With PBEsol, we obtain for a neutral Fe vacancy in cubic Fe3Ge in Pm-3m (supercell size: 32 atoms) an average DOS within approximately ±0.4 eV of the Fermi level of 0.825 states/eV per atom, a spin polarisation in the vicinity of the Fermi level of -46.07 %, a total magnetization of the cell of 47.83 μ_B and a maximum site-projected spin moment of 2.165 μ_B.
With PBE, we obtain for the (11-20) surface of Be3ZnS2Te2 in R3m (7.7 Å film) a calculated energy band gap of 2.19 eV.
Calculations on monoclinic GaLiSSe in Cm with PET-OMAD-S (machine-learned potential) yield a polycrystalline transverse sound velocity of 2.081 km/s and a Debye temperature from elastic constants of 250.5 K.
With LDA, we obtain for a neutral Mo-on-W antisite defect in hexagonal MoSe4W in P-6m2 (biaxially strained by +0.75% in the (0001) plane, supercell of 24 atoms, pure-element chemical potentials) (remark: doubtful: it includes the strain energy of another functional's geometry) a defect formation enthalpy ΔHf of -0.40 eV.
With MS2, we obtain for the (100) surface of theta-Al2O3 in C2/m (11.6 Å film) an ionization potential (IP) of 7.04 eV.
With TPSS, we obtain for Y2Sc5N7 in C2/m a calculated energy band gap of 0.00 eV.
Calculations on cubic Ni2O4Si in Fd-3m with PW91 yield a maximum site-projected spin moment of 1.606 μ_B. When Ni2O4Si (Pnma) is measured, the ordered moment is 2.08 μB (for Ni, 2 K, neutron powder diffraction).
With PBE, we obtain for Bi substituting for Si in orthorhombic ZnSiN2 in Pna21 (1 in 8) a calculated widest gap in the density of states around EF of 1.214 eV and a calculated energy separation between the highest filled and lowest empty states of 0.000 eV.